Computed values

## orthorhombic TiWO5 (titanium tungsten oxide) (Pmn2_1, no. 31), applied [010]–[100] shear of +1.5%
DFT (r2SCAN) results
mean distance to the nearest neighbour: 1.809 Å
shortest distance from Ti to its first shell of neighbours: 1.704 Å
longest distance from Ti to its first shell of neighbours: 1.704 Å

## trigonal AlIn3P3As (P3m1, no. 156), uniaxial [0001] strain of +0.75%
PET-OMat-S (machine-learned potential) results
volume: 25.8 Å³/atom

## rhombohedral CdMgSSe (R3m, no. 160), uniaxial [0001] strain of -1.2%
DFT (PBEsol) results
mean transverse strain: 0.366 %

## La2ScAlO6 (I4/m)
hybrid DFT (HSE06) results
calculated smallest direct gap: 4.950 eV

## orthorhombic SiO2 (Ima2, no. 46)
rSCAN results
calculated smallest direct gap: 6.670 eV
measured: SiO2 (P42/mnm): optical gap = 8.75 eV (single crystal, 290 K, optical absorption threshold)

## orthorhombic NiPdGeSi (Pmn2_1, no. 31), under biaxial strain of -3% in the (001) plane, other dimensions fixed
DFT (PBEsol) results
mean distance to the nearest neighbour: 2.327 Å
shortest distance from Ni to its first shell of neighbours: 2.361 Å
longest distance from Ni to its first shell of neighbours: 2.837 Å

## orthorhombic PNbO4 (Cmcm, no. 63)
r2SCAN+D3(BJ)-ATM results
calculated band gap: 0.00 eV

## orthorhombic SiGe (Ama2, no. 40), uniaxial [100] strain of -0.8%
DFT (PBEsol) results
remark: without LO-TO splitting
highest zone-center phonon: 473 cm-1
measured: Si0.5Ge0.5 (diamond-type random alloy, Fd-3m): highest zone-centre phonon = 490 cm⁻¹ (film, 300 K, Raman scattering)

## tetragonal Nb-Ru-Cu compound Nb2RuCu (P4/mmm, no. 123), uniaxial [001] strain of -3%
DFT (PBEsol) results
volume: 15.1 Å³/atom

## Pt2Pd2GeSi3 (Pm)
DFT (PBEsol) results
density of states within about 0.2 eV of the Fermi level: 0.249 states/eV per atom

## rhombohedral AgCuBr2 (silver copper bromide) (R-3m, no. 166), in the AgCuCl2 lattice
HSE06+D3(BJ) results
calculated smallest direct gap: 2.038 eV

## monoclinic Ga4Tl4SSe7 (Pm, no. 6)
rev-vdW-DF2 results
volume: 27.5 Å³/atom

## cubic La-Ir compound LaIr2 (Fd-3m, no. 227)
DFT (PBEsol) results
formation energy: -0.70 eV/atom

## monoclinic Ga3AlN4 (gallium aluminum nitride) (Cm, no. 8), (001) plane strained biaxially by +1%
DFT (PBE) results
volume: 11.6 Å³/atom

## rhombohedral Ta-Ru compound TaRu3 (R-3m, no. 166)
DFT (PBEsol) results
density of states within about 0.4 eV of the Fermi level: 1.115 states/eV per atom

## trigonal Hg3S2Se (P3m1, no. 156)
PET-OMAD-S (machine-learned potential) results
shear modulus (Hill average): 13.86 GPa
Young's modulus (Hill average): 38.34 GPa
elastic constant C11: 78.47 GPa
elastic constant C12: 44.72 GPa
elastic constant C13: 39.30 GPa
elastic constant C33: 85.94 GPa

## löllingite-type RuAs2, (001) plane strained biaxially by +3%
DFT (PBE) results
volume: 18.0 Å³/atom
measured: unstrained RuAs2 (Pnnm): volume = 16.61 Å³/atom (diffraction)

## AgBS2 (I-42d)
DFT (PBEsol) results
calculated smallest direct gap: 2.099 eV

## monoclinic Sc3YAl2N6 (scandium yttrium aluminum nitride) (Cm, no. 8)
DFT (PBEsol) results
formation energy: -1.62 eV/atom

## trigonal Al4ZrC4 (aluminum zirconium carbide) (P-3m1, no. 164)
DFT (PBE) results
formation energy: -0.33 eV/atom

## CaF2 (Fm-3m)
DFT (PBEsol) results
lowest optical phonon at the zone centre (negative if imaginary): 254.0 cm⁻¹
mean electronic relative permittivity: 2.313
measured: electronic permittivity = 2.05

## FeSi-type RuSi (P213)
HSE06@PBE results
remark: doubtful: the step to a band edge, which was taken from another method's bands, may not hold here
calculated band gap: 0.42 eV
measured: band gap = 0.31 eV (activated resistivity)

## orthorhombic CsAuSe (cesium gold selenide) (Cmcm, no. 63)
MACE-MPA-0 (machine-learned potential) results
remark: without LO-TO splitting
highest zone-center phonon: 223 cm-1

## orthorhombic HfZrTi2O8 (hafnium zirconium titanium oxide) (Cmm2, no. 35)
PBE0 results
calculated smallest direct gap: 4.655 eV

## cubic Lu-Y-Os-Au compound LuYOsAu (F-43m, no. 216)
PET-MAD-S 1.6 (machine-learned potential) results
lowest optical phonon at the zone centre (negative if imaginary): 88.36 cm⁻¹

## monoclinic IrPt3GeSi3 (Pm, no. 6), at 16 gigapascals
PW91 results
density of states within about 0.2 eV of the Fermi level: 0.227 states/eV per atom

## monoclinic Zn2SO4 (P2/c, no. 13)
PBE+D3(BJ) results
remark: without LO-TO splitting
highest zone-center phonon: 1105 cm-1

## orthorhombic VTa2NbO8 (vanadium tantalum niobium oxide) (Cmm2, no. 35)
SevenNet-0 (machine-learned potential) results
shear modulus (Hill average): 61.94 GPa
Young's modulus (Hill average): 167.9 GPa

## trigonal Ga3PAsSb (P3m1, no. 156)
DFT (PBE) results
formation energy: -0.26 eV/atom

## monoclinic Ga5AlN6 (gallium aluminum nitride) (Cm, no. 8)
PET-MAD-S 1.6 (machine-learned potential) results
lowest optical phonon at the zone centre (negative if imaginary): 125.7 cm⁻¹

## Y2PdInSn4 (P4/mmm)
PET-OMat-S (machine-learned potential) results
volume: 24.1 Å³/atom

## trigonal GaIn7TeSe7 (P3m1, no. 156)
vdW-DF-cx results
remark: doubtful: the gap is so narrow that the bands may be crossed or inverted
calculated smallest direct gap: 0.136 eV